DFT results

Calculations on Ba2Fe2OSe2F2 (I4/mmm, No. 139) with r2SCAN yield a unit cell dimension a of 4.173 angstrom, a c-axis length of 19.73 angstrom, a density of 5.781 g/cc and a mean nearest-neighbour distance of 2.466 angstrom. In experiments on Ba2Fe2OSe2F2 (I4/mmm), a = 4.195, c = 19.522 Å (293 K, X-ray diffraction).
With r2SCAN, we obtain for kesterite copper zinc tin selenide (I-4, No. 82) (pressurized to 4.5 GPa) a unit cell dimension a of 5.585 angstrom, a c-axis length of 11.16 angstrom, a density of 5.985 g/cc, a mean nearest-neighbour distance of 2.390 angstrom, a shortest bond length from Sn to its first coordination sphere of 2.545 angstrom and a largest Sn–ligand distance in the first coordination shell of 2.545 angstrom. When Cu2ZnSnSe4 (I-4) at ambient pressure is measured, a = 5.695, c = 11.342 Å (295 K, neutron powder Rietveld refinement). When Cu2ZnSnSe4 (tetragonal, I-4) at ambient pressure is measured, the density is 5.68 g/cm³ (experimental).
Calculations on elemental fluorine (F) (R-3m, No. 166) with r2SCAN+D3(BJ) (remark: doubtful) yield a unit cell dimension a of 3.079 angstrom, a c-axis length of 10.52 angstrom, a density of 2.190 g/cc, a mean nearest-neighbour distance of 1.399 angstrom, a shortest bond length from F to its first coordination sphere of 1.399 angstrom and a largest F–ligand distance in the first coordination shell of 1.399 angstrom. When F2 (solid) is measured, the density is 1.9 g/cm³.
Calculations on TaWS2Se2 (P3m1, No. 156) with r2SCAN+D3(BJ) yield a unit cell dimension a of 3.308 angstrom, a c-axis length of 12.65 angstrom, a density of 8.129 g/cc and a mean nearest-neighbour distance of 2.476 angstrom.
With r2SCAN, we obtain for PbSe (F-43m) a unit cell dimension a of 6.846 angstrom, a density of 5.923 g/cc, a mean nearest-neighbour distance of 2.965 angstrom and an average distance d_avg from Pb to the 4 nearest atoms of 2.965 angstrom. As measured, PbSe (rock salt, Fm-3m) has a density of 8.3 g/cm³ (300 K).
Calculations on AlB4N5 (I-4m2) (-1% uniaxial strain along [110]) with r2SCAN yield a unit cell dimension a of 2.637 angstrom, a c-axis length of 19.19 angstrom, a density of 3.490 g/cc, a mean nearest-neighbour distance of 1.611 angstrom, a shortest bond length from N to its first coordination sphere of 1.587 angstrom and a largest N–ligand distance in the first coordination shell of 1.595 angstrom.
With r2SCAN, we obtain for TaRh2Zn (I4/mmm) a unit cell dimension a of 4.096 angstrom, a c-axis length of 6.919 angstrom, a density of 12.94 g/cc and a mean nearest-neighbour distance of 2.681 angstrom.
Calculations on Cd4Hg2S4TeSe (P1, No. 1) (+1.5% biaxial strain parallel to (001)) with r2SCAN yield a unit cell dimension a of 7.503 angstrom, a b lattice parameter of 7.505 angstrom, a c-axis length of 7.354 angstrom, a density of 5.853 g/cc, a mean nearest-neighbour distance of 2.591 angstrom and a shortest bond length from Cd to its first coordination sphere of 2.547 angstrom.
Calculations on hafnium(II) oxide (HfO) (P-62m, No. 189) with r2SCAN yield a unit cell dimension a of 5.209 angstrom, a c-axis length of 3.175 angstrom, a density of 12.98 g/cc, a mean nearest-neighbour distance of 2.161 angstrom and an average distance d_avg from Hf to the 3 nearest atoms of 2.200 angstrom.
Calculations on In2Ti2O7 (C2/m) with HSE06 yield a unit cell dimension a of 6.466 angstrom, a b lattice parameter of 9.074 angstrom, a c-axis length of 5.202 angstrom, a density of 4.844 g/cc, a mean nearest-neighbour distance of 1.876 angstrom and a lattice angle β of the conventional cell of 100.8 deg.
With r2SCAN, we obtain for Li3TaSe2Te2 (Cmm2) (-0.75% uniaxial strain along [010]) a unit cell dimension a of 8.825 angstrom, a b lattice parameter of 9.387 angstrom, a c-axis length of 6.447 angstrom, a density of 3.824 g/cc, a mean nearest-neighbour distance of 2.529 angstrom and a shortest bond length from Li to its first coordination sphere of 2.592 angstrom.
With r2SCAN, we obtain for Y2Fe4Si3Ge (Amm2) (-1.2% biaxial strain in the (001) plane) a unit cell dimension a of 5.544 angstrom, a b lattice parameter of 5.541 angstrom, a c-axis length of 9.632 angstrom, a density of 6.264 g/cc, a mean nearest-neighbour distance of 2.398 angstrom and a shortest bond length from Si to its first coordination sphere of 2.225 angstrom.
Calculations on Si5C (P3m1) (+1.6% biaxial strain in the (0001) plane) with r2SCAN yield a unit cell dimension a of 3.655 angstrom, a c-axis length of 8.922 angstrom, a density of 2.452 g/cc, a mean nearest-neighbour distance of 2.144 angstrom, a shortest bond length from Si to its first coordination sphere of 1.913 angstrom and a largest Si–ligand distance in the first coordination shell of 2.342 angstrom.
Calculations on Ba2MgInZn2Ga4 (C222, No. 21) (-0.5% biaxial strain parallel to (001)) with r2SCAN yield a unit cell dimension a of 6.439 angstrom, a b lattice parameter of 11.24 angstrom, a c-axis length of 6.505 angstrom, a density of 5.808 g/cc, a mean nearest-neighbour distance of 2.827 angstrom and a shortest bond length from Ba to its first coordination sphere of 3.458 angstrom.
Calculations on La3LuO6 (P3m1) (+1.2% uniaxial strain along [0001]) with r2SCAN yield a unit cell dimension a of 3.842 angstrom, a c-axis length of 12.20 angstrom, a density of 7.322 g/cc, a mean nearest-neighbour distance of 2.354 angstrom, a shortest bond length from Lu to its first coordination sphere of 2.162 angstrom and a largest Lu–ligand distance in the first coordination shell of 2.257 angstrom.
Calculations on NbMoS3Se (P3m1, No. 156) ([11-20] axis strained uniaxially by -0.75%) with r2SCAN+D3(BJ) yield a unit cell dimension a of 3.285 angstrom, a c-axis length of 12.37 angstrom, a density of 5.254 g/cc, a mean nearest-neighbour distance of 2.453 angstrom, a shortest bond length from Se to its first coordination sphere of 2.526 angstrom and a largest Se–ligand distance in the first coordination shell of 2.533 angstrom.
Calculations on MgSc2In3 (P2/m, No. 10) with r2SCAN yield a unit cell dimension a of 4.312 angstrom, a b lattice parameter of 4.449 angstrom, a c-axis length of 7.273 angstrom, a density of 5.711 g/cc, a mean nearest-neighbour distance of 3.095 angstrom and an average distance d_avg from Mg to the 12 nearest atoms of 3.147 angstrom.
Calculations on RbMgSbI6 (P312, No. 149) (pressurized to 2 GPa) with r2SCAN yield a unit cell dimension a of 7.589 angstrom, a c-axis length of 7.292 angstrom, a density of 4.534 g/cc, a mean nearest-neighbour distance of 2.961 angstrom, a shortest bond length from Rb to its first coordination sphere of 3.436 angstrom and a largest Rb–ligand distance in the first coordination shell of 3.436 angstrom.
Calculations on K2Li3I5 (C2/m) with HSE06 yield a unit cell dimension a of 15.64 angstrom, a b lattice parameter of 4.576 angstrom, a c-axis length of 11.10 angstrom, a density of 3.451 g/cc, a mean nearest-neighbour distance of 2.949 angstrom and a lattice angle β of the conventional cell of 117.3 deg.
With PBEsol, we obtain for SrAg4Sb2 (R-3m, No. 166) a unit cell dimension a of 4.682 angstrom, a c-axis length of 24.84 angstrom, a density of 8.054 g/cc and a mean nearest-neighbour distance of 2.862 angstrom. When it is measured, a = 4.74, c = 25.029 Å (295 K, diffraction).
Calculations on ordered Sc2Se2.5S0.5 (Pm, No. 6) with HSE06 yield a unit cell dimension a of 6.675 angstrom, a b lattice parameter of 3.842 angstrom, a c-axis length of 9.755 angstrom, a density of 4.142 g/cc, a mean nearest-neighbour distance of 2.612 angstrom and a lattice angle β of the conventional cell of 103.5 deg.
With r2SCAN, we obtain for scandium orthovanadate (ScVO4) (P2/c, No. 13) ([010] axis strained uniaxially by -0.8%) a unit cell dimension a of 4.756 angstrom, a b lattice parameter of 5.207 angstrom, a c-axis length of 4.958 angstrom, a density of 4.359 g/cc, a mean nearest-neighbour distance of 1.824 angstrom and a shortest bond length from Sc to its first coordination sphere of 2.098 angstrom. Experiment gives unstrained ScVO4 (I41/amd) a density of 3600 kg/m³, or 3.6 g/cm³.
With r2SCAN+D3(BJ), we obtain for InGaS2Se (Cmc21) (-0.75% uniaxial strain along [010]) a unit cell dimension a of 3.851 angstrom, a b lattice parameter of 19.39 angstrom, a c-axis length of 6.215 angstrom, a density of 4.691 g/cc, a mean nearest-neighbour distance of 2.352 angstrom and a shortest bond length from S to its first coordination sphere of 2.230 angstrom.
Calculations on AsAt3 (R-3, No. 148) with HSE06+D3 yield a unit cell dimension a of 7.419 angstrom, a c-axis length of 21.57 angstrom, a density of 6.833 g/cc, a mean nearest-neighbour distance of 2.721 angstrom, a shortest bond length from At to its first coordination sphere of 2.721 angstrom and a largest At–ligand distance in the first coordination shell of 3.377 angstrom.
Calculations on ordered Si0.5Ge0.25Sn0.25 (P3m1, No. 156) with r2SCAN yield a unit cell dimension a of 4.055 angstrom, a c-axis length of 6.759 angstrom, a density of 4.270 g/cc, a mean nearest-neighbour distance of 2.454 angstrom, a shortest bond length from Sn to its first coordination sphere of 2.560 angstrom and a largest Sn–ligand distance in the first coordination shell of 2.608 angstrom.
Calculations on YZn2Ge (P4/mmm, No. 123) with r2SCAN yield a unit cell dimension a of 4.121 angstrom, a c-axis length of 4.386 angstrom, a density of 6.517 g/cc, a mean nearest-neighbour distance of 2.914 angstrom, a shortest bond length from Ge to its first coordination sphere of 2.914 angstrom and a largest Ge–ligand distance in the first coordination shell of 3.009 angstrom.
With r2SCAN, we obtain for stannite CZGSe (-1% biaxial strain parallel to (001)) a unit cell dimension a of 5.523 angstrom, a c-axis length of 11.32 angstrom, a density of 5.586 g/cc, a mean nearest-neighbour distance of 2.400 angstrom, a shortest bond length from Zn to its first coordination sphere of 2.466 angstrom and a largest Zn–ligand distance in the first coordination shell of 2.466 angstrom. As measured, unstrained Cu2ZnGeSe4 (I-42m) has a = 5.61 Å (reported as stannite, Cu/Zn disorder likely, X-ray diffraction). As measured, unstrained Cu2ZnGeSe4 (tetragonal stannite, I-42m) has a density of 5.54 g/cm³ (calculated from X-ray cell).
Calculations on Ag2Ga2SSe3 (C2, No. 5) (-0.8% biaxial strain parallel to (001)) with HSE06 yield a unit cell dimension a of 12.25 angstrom, a b lattice parameter of 5.956 angstrom, a c-axis length of 5.969 angstrom, a density of 5.386 g/cc, a mean nearest-neighbour distance of 2.406 angstrom and a shortest bond length from Ga to its first coordination sphere of 2.302 angstrom.
With r2SCAN, we obtain for Ca4HgO5 (I4/m, No. 87) a unit cell dimension a of 7.609 angstrom, a c-axis length of 4.789 angstrom, a density of 5.281 g/cc and a mean nearest-neighbour distance of 2.354 angstrom.
With r2SCAN, we obtain for VMnGa (I4mm, No. 107) ([001] axis strained uniaxially by -0.75%) a unit cell dimension a of 2.973 angstrom, a c-axis length of 8.456 angstrom, a density of 7.801 g/cc, a mean nearest-neighbour distance of 2.459 angstrom, a shortest bond length from Ga to its first coordination sphere of 2.578 angstrom and a largest Ga–ligand distance in the first coordination shell of 2.973 angstrom.
With PBEsol, we obtain for YScCSe (P63mc, No. 186) a unit cell dimension a of 3.597 angstrom, a c-axis length of 12.67 angstrom, a density of 5.260 g/cc and a mean nearest-neighbour distance of 2.501 angstrom.
Calculations on NSe (C2/c, No. 15) (pressurized to 1 GPa) with r2SCAN+D3(BJ) yield a unit cell dimension a of 9.472 angstrom, a b lattice parameter of 9.533 angstrom, a c-axis length of 6.305 angstrom, a density of 4.481 g/cc, a mean nearest-neighbour distance of 1.786 angstrom and a shortest bond length from N to its first coordination sphere of 1.784 angstrom. Experiment gives NSe (monoclinic, C2/c) at ambient pressure a density of 4.2 g/cm³. Experiment gives NSe (C2/c) a = 9.65, b = 9.73, c = 6.47 Å (on the paper's own axes).